crystal	space group	case	functional	theoretical minimum direct band gap [eV]	observed
zinc-blende SiGe	F-43m	(110) slab, slab thickness 5.9 Å, H-passivated	WC	1.548	-
1T-HfSe2	P-3m1	-	HSE06@PBE	2.260	smallest direct gap = 2.02 eV (1T, reflectivity)
gamma-phosphorus(V) nitride	-	-	PBEsol	3.275	-
orthorhombic tridymite (silicon(IV) oxide)	C222_1	(110) slab, 13.1 Å thick layer	PBE	1.747	bulk SiO2 (P42/mnm): optical gap = 8.75 eV (single crystal, 290 K, optical absorption threshold)
zinc-blende boron monophosphide	-	(110) slab, 9.5 Å thick layer	HSE06	2.344	BP (F-43m): smallest direct gap = 4.25 eV (film, photo- and electroreflectance)
SnGeS2	Pmc2_1	-	HSE06@PBE	1.586	-
Al2AsSb	R3m	(11-20) surface, 12.7 Å film	HSE06	1.884	-
Pt4Tl2Bi3I3	Cm	sheet, 2 layers	PBE+D3(BJ)	0.749	-
Bi3SbTe6	Pm	two-dimensional structure, 2L	PBE+D3(BJ)	0.539	-
dicopper sulfide	P4_32_12	(001) slab, 5.2 Å thick layer	PBEsol+D3(BJ)	1.617	Cu2S (γ): smallest direct gap = 1.83 eV (film, 300 K, transmission and reflection)
ScAlN2	P4/mmm	(110) surface, 8.6 Å film	HSE06	2.518	-
KAuS	Cmcm	(100) slab, 6.3 Å thick layer	HSE06@PBE	3.067	-
GeSiO4	C222_1	(110) slab, 5.0 Å thick layer	PBE	4.212	-
Li2AgSb	Cmcm	(100) slab, 8.1 Å thick layer	PBE	0.518	-
plumbous chloride	Fm-3m	(110) slab, 12.2 Å thick layer	PBEsol	3.239	bulk PbCl2 (orthorhombic, Pnma): band gap = 4.88 eV (298 K)
SnSSe	C2/m	-	PBEsol+D3(BJ)	0.915	-
GeSi2	C2/m	(001) slab, slab thickness 13.5 Å, H-passivated	LDA	0.719	-
ZnSiCl6	R-3	-	SCAN	2.696	-
Sn3GeS4Se4	P3m1	two-dimensional structure, thickness 1 layer	HSE06@PBE	1.190	-
Y2ScInN4	R-3m	(11-20) slab, 5.0 Å thick layer	PBEsol	0.285	-
lutetium(III) fluoride	P-3m1	(10-10) slab, 10.1 Å thick layer	revPBE	6.876	-
SnGeS4	I4_1/a	two-dimensional structure, 3L	HSE06@PBE	2.445	-
Zn2SO	P4/mmm	(110) slab, 9.5 Å thick layer	HSE06	2.753	-
rubidium aluminate	Pna2_1	-	PBEsol	3.612	-